Crystal & Symmetry & System & Method & Remark & Result & measured \\
\hline
bare TiN(100) & - & reaction MoF6 → MoF6* (between the inhibitors) at a full inhibitor layer of aniline (bound by aniline → C6H6N* + ½ H2; 4.5 per nm²), less one molecule per cell,, 1.78 nm² cell, gas at 10 Pa & transition-state theory on optB88-vdW//r2SCAN+rVV10 & not checked against measurements; from a constrained structure, not a true saddle; the adsorbed precursor is ionized, so this holds only at about one per cell; the top may be a constrained point on the way into the layer; with estimated vibrations & decadic logarithm of the rate coefficient in s⁻¹ for reaction out of the adsorbed state at 400 °C 11.3 & - \\
glassy InGaZnO4 & - & O atom (bonded to 1 In, 1 Ga and 1 Zn; to 2 In, 1 Ga and 1 Zn without the defect; 2.64 Å from the defect) at an O vacancy holding one H (charge +1; as H on metal; the missing O was bonded to 2 In and 1 Zn; nearest metals In at 2.0 Å, In at 2.2 Å, Zn at 2.6 Å, Ga at 3.4 Å and Ga at 3.6 Å) & HSE06 on r2SCAN geometries & such values missed their lab check; a learned potential made the glass; includes a lasting rearrangement of the glass & ¹⁷O quadrupole coupling constant (C_Q) 4.15 MHz & - \\
gas-phase dissociation CF3CHFCF3 → i-C3F7 + H & - & parent molecule: 1,1,1,2,3,3,3-heptafluoropropane & B2GP-PLYP-D3(BJ)//ωB97X-D3(BJ) & not checked against measurements & BDE at 0 K 4.26 eV & - \\
electron-impact ion-pair formation from gas-phase Ti(NH2)2 yielding Ti(NH2)⁺ and NH2⁻ & - & - & ωB97M-V//ωB97X-D3(BJ) & not checked against measurements & thermochemical threshold E_th(0 K) 9.52 eV & - \\
the aqueous cleavage of the Ge-Ge bond of Ge(GeH3)(SiH3)(OH)-GeH3 (a cluster model of SiGe) by F⁻ & - & 3 further explicit waters, etchant at 1 mol/L, direct path with no adduct & PBE0-D3(BJ)/SMD//B3LYP-D4 & this method missed its lab check; the change with temperature is unreliable; ωB97M-V's barriers for Ge and SiGe are far above those from measured etch rates & base-10 logarithm of the per-bond Eyring rate in s⁻¹ at 80 °C and an etchant concentration of 1 mol L⁻¹ -8.1 & - \\
substitutional fluorine impurity (F_O) in amorphous In-Ga-Zn-O of composition In:Ga:Zn = 1:2:1 & - & at an O site originally bonded to Ga at 1.95 Å, Ga at 1.98 Å, Zn at 2.03 Å, In at 2.16 Å & DFT-r2SCAN & a learned potential made the glass; not checked against measurements; one site in one model; in a larger cell the conduction band may take its electrons; the ion has left its site, so it's more like an interstitial near a neutral vacancy; includes a lasting rearrangement of the glass & E_c − ε(1-/1+) -0.96 eV & - \\
orthorhombic Pca2_1 Hf0.5Zr0.5O2:Y (6.25% of cation sites) with compensating vacancies on 1.56% and additional uncompensated vacancies on 3.12% of the O sites & - & stress-free, one quasi-random Hf15Zr15Y2O61 cell, single domain, axis 1 the long one and 3 along the polarization as counted from fluorite & DFT-HSE06 & not checked against measurements & piezoelectric strain coefficient d33 -2.3 pm/V; piezoelectric strain coefficient d31 -2.6 pm/V; piezoelectric strain coefficient d32 -1.8 pm/V; piezoelectric strain coefficient d15 -3.3 pm/V; piezoelectric strain coefficient d24 6.4 pm/V; d33,f of a substrate-clamped film along the c axis -3.62 pm/V & - \\
Ti-doped polar orthorhombic HfO2 (Pca2₁) with Ti on 12.5% of cation sites & - & (001) film at 0% biaxial strain, one quasi-random Hf28Ti4O64 cell & r2SCAN+rVV10 & not checked against measurements & average low-frequency dielectric constant at constant strain 25.4; out-of-plane static dielectric constant at fixed strain 26.6; average high-frequency dielectric constant ε_∞ 5.01; clamped static relative permittivity along a (long axis) 21.8; strain-clamped static dielectric constant ε_bb 27.6; low-frequency dielectric constant along [001], the polar axis, at constant strain 26.6 & - \\
the gas-phase reaction Cu4Cl4 → 4 CuCl & - & - & rev-vdW-DF2//PBE0-D3(BJ) & not checked against measurements & ΔH_d at 298 K (dissociation) 741.4 kJ mol⁻¹ & - \\
W & Im-3m & Sb on a lattice site & r2SCAN + defect scattering theory & spin-orbit coupling would change it & residual resistivity per atomic percent in the dilute limit 8.62 μΩ cm per at.% & - \\
Sc-doped polar orthorhombic Hf0.5Zr0.5O2 (Pca2₁) with Sc on 12.5% of cation sites and charge-compensating vacancies on 3.12% of O sites & - & (001) film at 0% biaxial strain, one quasi-random Hf14Zr14Sc4O62 cell, single domain, axis 1 the long one and 3 along the polarization as counted from fluorite & r2SCAN+rVV10 & not checked against measurements & elastic modulus C44 70 GPa; elastic modulus C55 61 GPa; elastic modulus C66 93 GPa & - \\
reaction Co(tmeda)Cl2* + Si* → Co(tmeda)Cl* + SiCl* on Co/Si-terminated CoSi(100) precovered with 14.1 Si per nm² & - & 1.56 nm² cell, tmeda: tetramethylethylenediamine & rev-vdW-DF2 & the surface itself rearranges & Co–Cl distance in the transition state, breaking bond 2.95 Å; forming Cl-Si bond distance at the TS 2.80 Å; modulus of the imaginary harmonic frequency of the transition structure on a rigid slab 99 cm^-1; Bader charge on the adsorbate in the transition state (net) -0.67 e; zero-point energy correction to the forward activation energy -0.04 eV & - \\
loss of one H atom from adsorbed CH3CC to the Al/Sc-terminated Al3Sc(111) surface, leaving CH2CC* and H* & - & - & rev-vdW-DF2 & this method missed its lab check & activation energy from the adsorbed reactant 0.96 eV & - \\
ZB GaAs & - & vacancy–O defect pair (V_Ga–O_As), charge -1, spin 1/2, about Cs symmetry, nucleus: As with 3 Ga at 2.43 to 2.47 Å, with the most spin, mean of 2 alike & DFT-HSE06 & the isotropic part lacks core polarization; in a test radical the isotropic part was over 25% off the all-electron value & ⁷⁵As hyperfine principal component A_1 (ordered by increasing magnitude) 321 MHz; ⁷⁵As hyperfine principal component A_2 (ordered by magnitude) 326 MHz; largest-magnitude principal value of the ⁷⁵As hyperfine tensor 597 MHz & - \\
Cl at the coincidence-site interface joining Mo(001) to TiN(001) & - & one solute atom per 0.79 nm², matched at 8:9 surface cells, rotated by 45°, TiN strained by -0.7% and -0.7% & RPBE & not checked against measurements; an idealized interface, with no sites tried inside the TiN & segregation energy at the most stable site, relative to a substitutional site in bulk Mo (negative = favorable segregation) -2.91 eV & - \\
c-Si & - & H–C defect pair (H_i–C_i), charge +1, Cs symmetry, local vibrational mode: the 6th highest of 7 & DFT-r2SCAN & - & Δω_harm (¹²C→¹³C at defect C) -1.9 cm^-1; change in harmonic wavenumber when one silicon-28 atom 1.80 Å from the defect's carbon is replaced by silicon-30 -6.3 cm^-1 & - \\
free-standing (-101) slab of monoclinic (P21/c) Hf0.5Zr0.5O2 with 8 cation layers & - & Hf and Zr in alternate planes, with 1 × (O added as a peroxide) on each face per 35 Å² cell & r2SCAN+rVV10 & not checked against measurements & γ_surf (mean of both faces, relative to the crystal and free O2 at 0 K) 1.80 J/m2; formation energy relative to monoclinic P21/c bulk and gas-phase O2 at 0 K 491.6 meV per cation; ΔE_rxn for bare film + O2 → surface peroxide, per O added (negative if exothermic) 0.158 eV; size of the vacuum-level shift from one face to the other 1.17 eV; Δ(E_vac − E_VBM) relative to the bare film (bulk VBM, mean of the two faces) 0.99 eV & - \\
amorphous InZnO_x (In/Zn = 1/3) & - & Zn atom (bonded to 4 O; 2.82 Å from the defect) at interstitial H (charge -1; as H on metal; nearest metals Zn at 1.7 Å, In at 1.9 Å, Zn at 2.6 Å, Zn at 2.8 Å and Zn at 3.2 Å) & LAK on r2SCAN geometries & such values missed their lab check; a learned potential made the glass; usually not the lowest form at this charge & ⁶⁷Zn NQCC (C_Q) 25.5 MHz & - \\
amorphous In-Ga-Zn oxide (In:Ga:Zn = 2:1:1) & - & O atom (bonded to 2 In and 1 Ga; 3.42 Å from the defect) at an O vacancy holding one H (charge +1; as H on metal; the missing O was bonded to 3 In and 1 Zn; nearest metals Zn at 1.9 Å, In at 2.1 Å, In at 2.5 Å, In at 2.6 Å and Zn at 3.5 Å) & LAK on r2SCAN geometries & such values missed their lab check; a learned potential made the glass & ¹⁷O quadrupole coupling constant (C_Q) 3.74 MHz & - \\
LaRhGe3 & I4mm & - & DFT-r2SCAN & - & a 4.438 Å; unit-cell parameter c 10.081 Å & a = 4.42, c = 10.046 Å (300 K, neutron powder diffraction) \\
In2O3 (Ia-3) with Y on 6.25% of the In sites (1.9×10²¹ cm⁻³) & - & periodic array of neutral dopants, site beside 6 O, at the undoped r2SCAN lattice, site symmetry 2, no spin-orbit coupling & LAK on r2SCAN geometries & not checked against measurements; another form is close in energy, and other methods may prefer it & dopant-induced energy shift of the lowest-lying state split from the valence-band edge -0.102 eV; spectral weight in the lowest-energy level arising from valence band edge splitting 17 %; doping-induced shift of the second-lowest VBM-derived level -0.015 eV; spectral weight carried by the second-lowest component of the split valence band maximum 76 % & - \\
reaction Rh(CH3C(O)CHC(CH2)O)(acac)* → Rh(acac)* + CH3C(O)CHC(CH2)O* on Si-terminated MnP-type RhSi(011) (axes b < a < c) & - & acac: acetylacetonate & r2SCAN+rVV10//rev-vdW-DF2 & this method puts whole depositions too far uphill & reaction energy with each species adsorbed separately -1.48 eV & - \\
α-quartz SiO2 & P3221 & C on O's site next to Sn on Si's site, charge -1, spin 1/2, about C1 symmetry, nucleus: Sn with 3 O at 1.96 Å and 1 C at 2.02 Å, part of the defect, 2.02 Å from the atom with the most spin & PBEsol on HSE06 geometries & - & net spin within the atom's Voronoi cell 0.026 electrons & - \\
WSi2 & I4/mmm & interstitial B diffusion, in the fastest direction, along [001] & r2SCAN+rVV10 + harmonic transition-state theory on rescaled r2SCAN geometries and vibrations & not checked against measurements; most of the impurity would be trapped at vacancies, so a measured diffusivity would be lower & log10 diffusivity (m²/s, T = 100 °C) -34.0; log10 diffusivity (m²/s, T = 400 °C) -21.5; log10 diffusivity (m²/s, T = 800 °C) -15.7; effective activation energy of diffusivity, −k_B d(ln D)/d(1/T), at 400 °C 2.08 eV; common logarithm of the diffusion frequency factor D₀ in m²/s at 400 °C -6.0 & - \\
gas-phase reaction CHF3 → CHF2 + F & - & - & optB88-vdW//PBE0-D3(BJ) & not checked against measurements & ΔH_298K of reaction 528.3 kJ mol⁻¹ & - \\
gas-phase dissociation MoO2Cl(OiPr)⁻ → MoO2Cl + OiPr⁻ & - & - & ωB97M-V//ωB97X-D3(BJ) & not checked against measurements & ΔE_diss(0 K) 4.50 eV & - \\
hydroxylated monoclinic ZrO2(-111) surface (4.5 bridging OH/nm²) & - & N atom (in C9H24N3Zr; bonded to 2 C and Zr) of the adsorbed product of the step O-H* + Zr(NEtMe)4 → O-Zr(NEtMe)3* + HNEtMe, coverage 0.75 per nm² & HSE06 ΔSCF on r2SCAN+rVV10 geometries & not checked against measurements; the product may have lower forms & N 1s BE shift (ref. N bonded to 2 C and Zr in TEMAZ gas) -0.56 eV & - \\
adsorbed OH on Co(0001) & - & - & rev-vdW-DF2 & this method missed its lab check & ΔE_f [H2O(g)/H2(g) reference] -0.57 eV & - \\
4H-SiC & P63mc & O on C's site next to a vacancy of Si, on the hexagonal site of C and the quasi-cubic site of Si, net spin 1 μB at charge +1 and 2 μB at charge 0 & HISS & may be a broken-symmetry spin state; such values missed their lab check & emission linewidth at 0 K for electron capture by the +1 charge state 0.33 eV; emission FWHM at 0 K for hole capture in charge state 0 0.40 eV & - \\
RhAl & Pm-3m & Cl in an interstitial position & r2SCAN + defect scattering theory & not checked against measurements & residual resistivity per atomic percent in the dilute limit 21.9 μΩ cm per at.% & - \\
gas-phase dissociation C6H5Br⁻ → C6H4Br⁻ (SMILES Brc1[c]cccc1) + H & - & parent molecule: bromobenzene & ωB97M-V//ωB97X-D3(BJ) & not checked against measurements & ΔE_diss(0 K) 3.09 eV & - \\
interstitial hydrogen near the interfaces of a Hf0.5Zr0.5O2/SiO2 bilayer dielectric on Si(001) & - & 1.6 Å into the amorphous SiO2 from interface 1, the upper (001) face of Si against SiO2, bonded to 1 Si at charge +1, bonded to 1 Si at charge -1, Fermi level at the VBM of Si, against H2 molecules & HISS & one site in one model; probably a metastable form; not converged with the cell's size; not checked against measurements & E_form(q = +1) 0.80 eV & - \\